Simulation summary

Within DFT-r2SCAN, 3R-CaSi2 (space group R-3m) (at 4 GPa) is found to have a mean atomic volume of 21.2 Å3/atom. Measurements on CaSi2 (P-3m1) at ambient pressure find a volume of 22.25 Å³/atom (diffraction).

Within WC, TiRh$_{2}$In (space group Fm$\bar{3}$m) is found to have a density of states within about 0.2 eV of the Fermi energy of 0.930 states/eV per atom and a ⟨v$_{F}$⟩ of 2.474 10⁵ m/s.

Within DFT-r2SCAN, zinc-blende ZnS (space group F$\bar{4}$3m) ([110] axis strained uniaxially by +2%) is found to have a mean atomic volume of 19.7 Å3/atom. Experimentally, unstrained ZnS (F-43m) has a volume of 20.51 Å³/atom (diffraction).

cubic rubidium hexafluorogermanate was studied in DFT-PBEsol, where its mean atomic volume equals 17.3 Å3/atom. Experimentally, Rb2GeF6 (P63mc) has a volume of 16.35 Å³/atom (diffraction).

hexagonal gallium(III) nitride (at 4 GPa) was studied in DFT (LDA), where its mean atomic volume equals 11.0 Å3/atom. When GaN (P63mc) at ambient pressure is measured, the volume is 11.52 Å³/atom (diffraction).

Within PET-OMat-S (machine-learned potential), yttrium hypocarbide (space group R$\bar{3}$m) (+1.5% biaxial strain parallel to (0001)) is found to have a strain energy per atom of 4.878 meV/atom and a mean biaxial stress (tension positive) of 2.260 GPa.

LiCd2P2 (space group I4/mmm) was studied in DFT (LDA), where its density of states within about 0.2 eV of the Fermi energy equals 0.385 states/eV per atom.

Within DFT-r2SCAN, TaW$_{2}$Nb (space group F$\bar{4}$3m) is found to have a density of states within about 0.2 eV of the Fermi energy of 0.688 states/eV per atom, a ⟨v$_{F}$⟩ of 6.900 10⁵ m/s, a direction-averaged Drude plasma frequency of 7.907 eV and a (ρλ)_avg over directions of 6.468 10⁻¹⁶ Ω m².